Relaxed structures from a DFT study of a vacancy on Zn's site in ZnTe (F-43m)

They can include metastable forms, forms that only their symmetry keeps from distorting, and reference structures, such as a clean host or a free molecule. Many lattices were held, and may come from another functional.

A supercell with the defect (32 Te and 31 Zn atoms, charge -2), relaxed in r2SCAN:
63
Lattice="0 12.228 0 -12.228 0 0 0 0 12.228" pbc="T T T"
Zn -6.116 6.113 0.004
Zn -0.001 6.113 0.002
Zn -6.114 12.226 0.002
Zn -9.23 2.998 0.084
Zn -3.002 9.226 0.085
Te -10.789 1.439 1.435
Te -1.435 10.792 1.436
Te -4.562 1.525 1.522
Te -7.642 4.587 1.526
Te -1.521 4.567 1.521
Te -4.583 7.646 1.526
Te -10.702 7.666 1.522
Te -7.661 10.706 1.521
Zn -9.23 0.08 3.001
Zn -12.148 2.998 3.002
Zn -6.107 3.04 3.042
Zn -9.189 6.121 3.044
Zn -3.044 6.104 3.042
Zn -6.125 9.185 3.045
Zn -0.084 9.225 3.004
Zn -3.001 12.143 3.004
Te -7.641 1.529 4.582
Te -1.522 1.526 4.563
Te -10.698 4.586 4.583
Te -4.581 4.585 4.58
Te -7.644 7.647 4.581
Te -1.525 7.644 4.583
Te -10.702 10.707 4.563
Te -4.584 10.703 4.583
Zn -6.115 0 6.116
Zn -0.001 -0.001 6.117
Zn -9.187 3.04 6.125
Zn -3.045 3.04 6.106
Zn -6.115 6.112 6.116
Zn 0 6.112 6.116
Zn -9.189 9.185 6.108
Zn -3.044 9.184 6.123
Te -4.583 1.53 7.641
Te -7.643 4.584 7.644
Te -1.526 4.587 7.64
Te -10.698 7.644 7.641
Te -4.58 7.647 7.643
Te -7.641 10.703 7.64
Te -10.702 1.527 7.662
Te -1.523 10.706 7.661
Zn -3.003 0.081 9.23
Zn -6.124 3.039 9.189
Zn -0.086 3 9.23
Zn -9.187 6.103 9.189
Zn -3.044 6.119 9.188
Zn -12.148 9.225 9.228
Zn -6.108 9.184 9.187
Zn -9.229 12.144 9.228
Te -7.661 1.525 10.703
Te -10.703 4.566 10.702
Te -4.584 4.587 10.699
Te -7.641 7.645 10.699
Te -1.522 7.665 10.702
Te -4.563 10.705 10.702
Te -1.436 1.44 10.788
Te -10.789 10.792 10.787
Zn -3.003 2.999 12.148
Zn -9.23 9.227 12.146

A supercell with the defect (108 Te and 107 Zn atoms, charge -2), relaxed in r2SCAN:
215
Lattice="0 18.342 0 -18.342 0 0 0 0 18.342" pbc="T T T"
Zn -12.266 0.002 0
Zn -6.078 0.002 -0.001
Zn -9.171 3.051 0.001
Zn -12.237 6.105 0.01
Zn 0 6.077 0
Zn -15.29 9.171 0.001
Zn -9.171 9.171 0.001
Zn -3.051 9.172 0
Zn -6.107 12.236 0.006
Zn 0 12.264 -0.001
Zn -9.171 15.292 0
Zn -15.35 2.991 0.09
Zn -2.992 15.349 0.087
Te -16.913 1.43 1.434
Te -1.428 16.914 1.427
Te -10.705 1.526 1.526
Te -4.556 1.525 1.524
Te -13.76 4.582 1.528
Te -7.639 4.584 1.528
Te -1.525 4.556 1.524
Te -16.815 7.637 1.526
Te -10.699 7.644 1.529
Te -4.582 7.64 1.528
Te -13.759 10.704 1.529
Te -7.643 10.7 1.529
Te -1.525 10.706 1.526
Te -16.817 13.787 1.523
Te -10.704 13.762 1.529
Te -4.583 13.76 1.525
Te -13.787 16.818 1.523
Te -7.636 16.817 1.525
Zn -15.348 0.088 2.993
Zn -18.257 2.994 2.994
Zn -6.091 3.035 3.033
Zn -3.036 6.089 3.034
Zn -15.31 12.251 3.035
Zn -12.257 15.306 3.036
Zn -0.086 15.352 2.991
Zn -2.991 18.254 2.992
Zn -9.17 0 3.051
Zn -12.237 3.057 3.058
Zn -15.286 6.104 3.058
Zn -9.168 6.111 3.054
Zn -12.232 9.175 3.054
Zn -6.109 9.169 3.053
Zn 0.001 9.171 3.051
Zn -9.174 12.234 3.053
Zn -3.056 12.239 3.056
Zn -6.104 15.286 3.055
Te -13.758 1.527 4.583
Te -7.638 1.529 4.581
Te -1.524 1.524 4.556
Te -16.815 4.583 4.584
Te -10.696 4.587 4.586
Te -4.581 4.58 4.578
Te -13.755 7.645 4.586
Te -7.64 7.642 4.585
Te -1.528 7.638 4.581
Te -16.814 10.703 4.583
Te -10.7 10.702 4.585
Te -4.584 10.698 4.585
Te -13.764 13.761 4.58
Te -7.644 13.758 4.585
Te -1.525 13.761 4.581
Te -16.817 16.818 4.556
Te -10.704 16.814 4.581
Te -4.581 16.816 4.581
Zn -12.235 0.007 6.107
Zn 0.001 0 6.078
Zn -3.036 3.035 6.088
Zn -15.284 3.057 6.105
Zn -9.167 3.053 6.11
Zn -18.335 6.106 6.106
Zn -12.23 6.112 6.113
Zn -6.104 6.105 6.104
Zn -15.288 9.174 6.11
Zn -9.171 9.172 6.112
Zn -3.052 9.168 6.109
Zn -12.238 12.239 6.105
Zn -6.111 12.231 6.111
Zn -0.007 12.238 6.106
Zn -15.309 15.306 6.09
Zn -9.174 15.291 6.109
Zn -3.055 15.286 6.103
Zn -6.104 18.335 6.104
Te -16.815 1.526 7.637
Te -10.699 1.529 7.643
Te -4.582 1.529 7.638
Te -13.755 4.586 7.646
Te -7.64 4.586 7.64
Te -1.528 4.582 7.638
Te -16.813 7.643 7.643
Te -10.698 7.643 7.643
Te -4.584 7.641 7.64
Te -13.755 10.701 7.641
Te -7.642 10.7 7.642
Te -1.527 10.7 7.642
Te -16.813 13.76 7.639
Te -10.7 13.758 7.64
Te -4.585 13.757 7.643
Te -13.76 16.813 7.638
Te -7.642 16.815 7.642
Te -1.525 16.817 7.636
Zn -15.289 0 9.172
Zn -9.17 0 9.171
Zn -3.051 0 9.171
Zn -12.233 3.052 9.176
Zn -6.109 3.053 9.168
Zn 0.001 3.051 9.172
Zn -15.289 6.109 9.176
Zn -9.171 6.111 9.172
Zn -3.052 6.109 9.168
Zn -12.23 9.171 9.172
Zn -6.111 9.171 9.171
Zn 0.001 9.171 9.171
Zn -15.288 12.232 9.169
Zn -9.171 12.231 9.171
Zn -3.053 12.232 9.173
Zn -12.232 15.29 9.168
Zn -6.109 15.289 9.173
Zn 0 15.292 9.171
Te -13.76 1.528 10.706
Te -7.643 1.53 10.699
Te -1.526 1.526 10.705
Te -16.814 4.582 10.705
Te -10.701 4.585 10.702
Te -4.585 4.586 10.696
Te -13.756 7.641 10.702
Te -7.642 7.643 10.699
Te -1.527 7.643 10.699
Te -16.812 10.698 10.699
Te -10.698 10.699 10.699
Te -4.585 10.701 10.7
Te -13.755 13.756 10.697
Te -7.64 13.757 10.7
Te -1.529 13.76 10.703
Te -16.814 16.815 10.705
Te -10.698 16.814 10.699
Te -4.582 16.813 10.703
Zn -6.108 0.005 12.234
Zn -9.175 3.052 12.235
Zn -3.058 3.055 12.238
Zn -12.238 6.103 12.24
Zn -6.112 6.112 12.23
Zn -0.007 6.106 12.238
Zn -15.289 9.167 12.234
Zn -9.171 9.17 12.231
Zn -3.053 9.173 12.232
Zn -18.337 12.234 12.234
Zn -12.229 12.229 12.23
Zn -6.105 12.236 12.236
Zn -15.286 15.283 12.238
Zn -9.168 15.289 12.232
Zn -12.236 18.334 12.238
Zn 0.001 -0.001 12.264
Zn -15.309 3.033 12.254
Zn -3.036 15.305 12.254
Te -16.819 1.523 13.788
Te -10.705 1.529 13.762
Te -4.585 1.526 13.757
Te -13.763 4.579 13.763
Te -7.646 4.587 13.756
Te -1.528 4.584 13.758
Te -16.813 7.638 13.761
Te -10.701 7.641 13.757
Te -4.586 7.645 13.755
Te -13.755 10.696 13.756
Te -7.641 10.701 13.756
Te -1.529 10.703 13.76
Te -16.816 13.757 13.757
Te -10.696 13.756 13.755
Te -4.581 13.761 13.762
Te -13.759 16.814 13.759
Te -7.638 16.813 13.76
Te -1.525 16.818 13.785
Zn -9.171 -0.001 15.292
Zn -2.996 0.087 15.347
Zn -12.255 3.035 15.309
Zn -0.091 2.994 15.349
Zn -6.105 3.057 15.284
Zn -15.308 6.088 15.309
Zn -9.175 6.108 15.291
Zn -3.057 6.105 15.286
Zn -12.233 9.166 15.291
Zn -6.11 9.174 15.289
Zn 0 9.171 15.292
Zn -15.285 12.237 15.285
Zn -9.168 12.232 15.289
Zn -3.036 12.252 15.307
Zn -18.257 15.347 15.346
Zn -12.236 15.285 15.286
Zn -6.089 15.306 15.308
Zn -15.35 18.25 15.349
Te -13.789 1.523 16.818
Te -7.637 1.527 16.815
Te -16.819 4.554 16.819
Te -10.705 4.581 16.815
Te -4.584 4.584 16.814
Te -13.76 7.637 16.815
Te -7.643 7.644 16.813
Te -1.526 7.637 16.816
Te -16.815 10.705 16.816
Te -10.699 10.699 16.814
Te -4.582 10.703 16.813
Te -13.757 13.757 16.814
Te -7.639 13.76 16.813
Te -1.525 13.785 16.817
Te -10.705 16.817 16.816
Te -4.556 16.818 16.817
Te -1.435 1.431 16.91
Te -16.912 16.906 16.91
Zn -2.995 2.994 18.254
Zn -6.106 6.107 18.335
Zn -12.235 12.236 18.337
Zn -15.346 15.347 18.252

A supercell with the defect (32 Te and 31 Zn atoms, charge -2), relaxed in HSE06 with r2SCAN's correction to the forces for the k-mesh:
63
Lattice="0 12.2754 0 -12.2754 0 0 0 0 12.2754" pbc="T T T"
Zn -6.14 6.137 0.002
Zn -0.001 6.136 0.001
Zn -6.139 12.273 0.002
Zn -9.267 3.009 0.084
Zn -3.013 9.262 0.085
Te -10.832 1.443 1.438
Te -1.442 10.833 1.442
Te -4.58 1.531 1.528
Te -7.671 4.604 1.531
Te -1.528 4.584 1.528
Te -10.744 7.694 1.529
Te -4.602 7.673 1.533
Te -7.692 10.747 1.528
Zn -9.267 0.082 3.011
Zn -12.194 3.008 3.011
Zn -0.085 9.262 3.014
Zn -3.013 12.19 3.014
Zn -6.131 3.052 3.054
Zn -9.223 6.143 3.055
Zn -3.055 6.127 3.054
Zn -6.148 9.22 3.055
Te -7.671 1.535 4.6
Te -1.528 1.531 4.581
Te -10.741 4.604 4.6
Te -4.599 4.601 4.599
Te -7.674 7.676 4.599
Te -1.532 7.673 4.602
Te -10.745 10.747 4.581
Te -4.602 10.743 4.602
Zn -6.139 0 6.139
Zn -0.001 -0.001 6.14
Zn -9.222 3.053 6.147
Zn -3.054 3.052 6.132
Zn -6.138 6.136 6.139
Zn 0 6.135 6.139
Zn -9.223 9.221 6.132
Zn -3.055 9.221 6.147
Te -10.743 1.533 7.691
Te -4.6 1.535 7.672
Te -7.673 4.602 7.673
Te -1.531 4.604 7.671
Te -10.74 7.675 7.671
Te -4.599 7.677 7.674
Te -7.671 10.745 7.671
Te -1.528 10.747 7.691
Zn -6.146 3.052 9.224
Zn -9.223 6.129 9.223
Zn -3.054 6.144 9.223
Zn -6.132 9.221 9.223
Zn -3.011 0.081 9.268
Zn -0.084 3.009 9.267
Zn -12.194 9.264 9.267
Zn -9.266 12.192 9.266
Te -7.69 1.532 10.744
Te -10.743 4.585 10.743
Te -4.601 4.605 10.741
Te -7.671 7.675 10.741
Te -1.529 7.694 10.744
Te -4.581 10.747 10.744
Te -1.438 1.443 10.832
Te -10.833 10.838 10.831
Zn -3.011 3.008 12.194
Zn -9.269 9.265 12.193

A supercell with the defect (32 Te and 31 Zn atoms, charge -2), relaxed in PBEsol with r2SCAN's correction to the forces for the k-mesh:
63
Lattice="0 12.1413 0 -12.1413 0 0 0 0 12.1413" pbc="T T T"
Zn -6.073 6.069 0.002
Zn -0.002 6.069 0.002
Zn -6.073 12.139 0.002
Zn -9.172 2.969 0.084
Zn -2.973 9.168 0.084
Te -10.744 1.398 1.394
Te -1.394 10.748 1.394
Te -4.527 1.514 1.511
Te -7.592 4.549 1.511
Te -1.511 4.531 1.511
Te -10.627 7.614 1.511
Te -4.546 7.596 1.511
Te -7.61 10.631 1.511
Zn -9.172 0.08 2.973
Zn -12.061 2.969 2.973
Zn -6.066 3.018 3.022
Zn -9.123 6.076 3.022
Zn -3.022 6.062 3.022
Zn -6.079 9.119 3.022
Zn -0.084 9.168 2.973
Zn -2.973 12.057 2.973
Te -7.592 1.515 4.546
Te -1.511 1.514 4.527
Te -10.626 4.549 4.546
Te -4.548 4.552 4.548
Te -7.59 7.593 4.548
Te -1.511 7.596 4.546
Te -10.627 10.631 4.527
Te -4.546 10.63 4.546
Zn -9.123 3.018 6.079
Zn -3.022 3.018 6.066
Zn -6.073 6.069 6.073
Zn -0.002 6.069 6.073
Zn -9.123 9.119 6.066
Zn -3.022 9.119 6.079
Zn -6.073 12.139 6.073
Zn -0.002 12.139 6.073
Te -10.627 1.514 7.61
Te -4.546 1.515 7.592
Te -1.511 4.549 7.592
Te -7.59 4.552 7.59
Te -10.626 7.596 7.592
Te -4.548 7.593 7.59
Te -7.592 10.63 7.592
Te -1.511 10.631 7.61
Zn -6.079 3.018 9.123
Zn -9.123 6.062 9.123
Zn -3.022 6.076 9.123
Zn -6.066 9.119 9.123
Zn -2.973 0.08 9.172
Zn -0.084 2.969 9.172
Zn -12.061 9.168 9.172
Zn -9.172 12.057 9.172
Te -7.61 1.514 10.627
Te -10.627 4.531 10.627
Te -4.546 4.549 10.626
Te -7.592 7.596 10.626
Te -1.511 7.614 10.627
Te -4.527 10.631 10.627
Te -1.394 1.398 10.744
Te -10.744 10.748 10.744
Zn -2.973 2.969 12.061
Zn -9.172 9.168 12.061
